Calculations on a (10-10)-oriented intermetallic TiCo3 surface in P63/mmc (10.9 Å thick film) with r2SCAN+rVV10 (remark: doubtful) yield a density of states within about 0.2 eV of the Fermi level of 0.892 states/eV per atom, a spin polarisation near the Fermi level of -59.74 % and a largest spin moment on one atom of 1.793 μB.

With PET-MAD-S 1.6 (machine-learned potential), we obtain for Sc3AsS2 in P-3m1 a formation energy of -1.96 eV per atom.

With DFT (PBEsol), we obtain for a Pd-for-Rh substitution (Pd_Rh) (next to 3 Ir and 9 Rh) in intermetallic IrRh4 in R-3m (site fraction 1/28) a density of states within about 0.4 eV of the Fermi level of 1.267 states/eV per atom.

Calculations on Ti3Rh2Pt2 in C2/m with BEEF-vdW yield a density of states within about 0.4 eV of the Fermi level of 0.879 states/eV per atom.

Calculations on teepleite (Na2H4BO4Cl) with hybrid DFT (HSE06) yield a formation energy of -1.67 eV per atom.

With PET-OMat-S (machine-learned potential), we obtain for Zr4FeCu3 in P4/mmm a lowest optical phonon at the zone centre (negative if imaginary) of 47.59 cm⁻¹.

With BEEF-vdW, we obtain for the (11-20) facet of RbLuO2 (rubidium lutetium oxide) in P63/mmc (5.1 Å thick film) an electron affinity of 2.01 eV.

Calculations on a (10-10)-oriented intermetallic Mg3ZrCu4 surface in R-3m (3.8 Å thick film) with DFT (r2SCAN) yield a surface energy of 1.45 J/m².

Calculations on a neutral Ge vacancy (next to 2 Ge and 2 Si) in Sn5Ge4Si3 in Cm (36-atom cell) with r2SCAN+SOC yield a density of states within about 0.4 eV of the Fermi level of 0.159 states/eV per atom.

Calculations on intermetallic TaNb2 in Cmmm with DFT (PBEsol) (remark: without LO-TO splitting) yield a highest zone-center phonon frequency of 209 cm⁻¹.

With DFT (r2SCAN), we obtain for a neutral missing S atom (V_S) (site 4 of 4) in ScBiS2 (scandium bismuth sulfide) in P1 (32 atoms/cell) a calculated gap between filled and empty levels of 0.000 eV.

With DFT (PBEsol), we obtain for NiPd5Si3 (nickel palladium silicide) in Amm2 (remark: doubtful: the cell and its end members may not have kept one structure) an energy of mixing from Pd2Si and Ni2Si in the P-62m structure of 49.91 meV/atom.

With DFT (r2SCAN), we obtain for a neutral missing Ti atom (V_Ti) (site 1 of 2) in intermetallic Ti6ZnBi in P-6m2 (24 atoms/cell) a density of states within about 0.4 eV of the Fermi level of 1.131 states/eV per atom.

Calculations on BaMnAlIn2 in P4/mmm with DFT (r2SCAN) (remark: doubtful: the cell and its end members may not have kept one structure) yield an energy of mixing from BaMnAl3 and BaMnIn3 in the Pm-3m structure of 99.69 meV/atom.

With DFT (PBEsol), we obtain for a Gd-for-Y substitution (Gd_Y) in Y2ScIn3Se6 (yttrium scandium indium selenide) in C2/m (site fraction 1/6) a substitution energy of 0.02 eV.

Calculations on trirutile-type MgBi2O6 with vdW-DF-C09 yield a calculated widest gap near the Fermi level of 2.268 eV and a calculated gap between filled and empty levels of 0.142 eV. Experiment gives it an optical gap of 1.8 eV (at an unstated temperature, on a degenerate n-type polycrystal).

Calculations on Cd4Hg6Se4TeS5 in Pm with PET-OMat-S (machine-learned potential) yield a shear modulus (Hill average) of 14.91 GPa, a Young's modulus (Hill average) of 40.16 GPa, a highest zone-centre vibration of the computed cell of 255.2 cm⁻¹, an energy of mixing from Cd2Hg3Se2Te3 and Cd2Hg3Se2S3 in the R3m structure of 17.12 meV/atom, a Poisson's ratio (Hill average) of 0.347 and a longitudinal speed of sound in a polycrystal of 3.144 km/s.

With DD-r2SCANH, we obtain for Fr2RbScF6 (francium rubidium scandium fluoride) in Fm-3m a calculated widest gap near the Fermi level of 11.19 eV and a calculated gap between filled and empty levels of 11.19 eV.

Calculations on Ca2Co2BC in Imma with SevenNet-0 (machine-learned potential) yield a bulk modulus of 48 GPa.

With DFT (PBEsol), we obtain for MgGeSbAs in I212121 an energy of mixing from MgGeAs2 and MgGeSb2 in the I-42d structure of 18.94 meV/atom.

Calculations on a (10-10)-oriented intermetallic RhPd2In6 surface in P-3m1 (7.8 Å thick film) with WC (remark: doubtful) yield a density of states within about 0.2 eV of the Fermi level of 0.494 states/eV per atom.

Calculations on Au2GaTe3 (gold gallium telluride) in Cc with DFT (PBEsol) yield a density of states within about 0.4 eV of the Fermi level of 0.367 states/eV per atom.

With DFT (r2SCAN), we obtain for a neutral missing N atom (V_N) (site 1 of 4) in Al3N2P in Cm (36 atoms/cell) (remark: doubtful) a net spin moment of the cell of 0.333 μB and a largest spin moment on one atom of 0.020 μB.

With r2SCAN+D3(BJ), we obtain for a Na-for-Ta substitution (Na_Ta) (site 1 of 2) in 4Hc-tantalum diselenide (site fraction 1/12) (remark: doubtful: a label or description may not fit the structure that was computed) a mean distance from the doped site to its 6 nearest neighbours of 3.012 Å and a change in volume per atom of 3.267 %.